DFT results

crystal & symmetry & theory & remark & result & experiment \\
\hline
YGa5N6 & P2/m & PET-OMAD-S (machine-learned potential) & - & shear modulus (VRH average) 100.0 GPa; polycrystalline Young's modulus (Hill) 255.6 GPa; polycrystalline Poisson's ratio ν (Hill average) 0.278; speed of sound (longitudinal, polycrystalline) 6.801 km s⁻¹; transverse wave speed cT in a polycrystalline solid 3.774 km s⁻¹; Debye temperature from elastic wave velocities 575.7 K & - \\
FePt & Pm3̄m & EAM (force field) & not the ground state & shear modulus (VRH average) 66.64 GPa; polycrystalline Young's modulus (Hill) 183.4 GPa; elastic modulus C11 291.3 GPa; elastic modulus C12 223.3 GPa; elastic modulus C44 104.3 GPa; polycrystalline Poisson's ratio ν (Hill average) 0.376 & FePt (P4/mmm): shear modulus = 90.5 GPa (293 K, electromagnetic acoustic resonance), Young's modulus = 237.2 GPa (293 K, electromagnetic acoustic resonance), Poisson's ratio = 0.31 (293 K, electromagnetic acoustic resonance) \\
cubic germanium telluride & - & DFT-PBE & - & shear modulus (VRH average) 41.25 GPa; polycrystalline Young's modulus (Hill) 96.52 GPa; elastic modulus C11 148.2 GPa; elastic modulus C12 -0.99 GPa; elastic modulus C44 27.12 GPa & GeTe (R3m): shear modulus = 23.4 GPa (ultrasonic pulse-echo time of flight); GeTe (rhombohedral, R3m): Young's modulus = 58.5 GPa (ceramic, 300 K, derived from ultrasonic sound velocities) \\
rock-salt TiN & Fm-3m & GFN1-xTB (tight binding) & - & shear modulus (VRH average) 103.6 GPa; polycrystalline Young's modulus (Hill) 271.4 GPa; elastic modulus C11 377.0 GPa; elastic modulus C12 167.8 GPa; elastic modulus C44 102.9 GPa; polycrystalline Poisson's ratio ν (Hill average) 0.310 & shear modulus = 173 GPa (Brillouin scattering), Young's modulus = 440 GPa, C11 = 625 GPa (cubic), C12 = 165 GPa (cubic), C44 = 163 GPa (cubic), Poisson's ratio = 0.222 (ceramic, hot isostatically pressed at 180 MPa, about 99.3% dense, vibrating discs) \\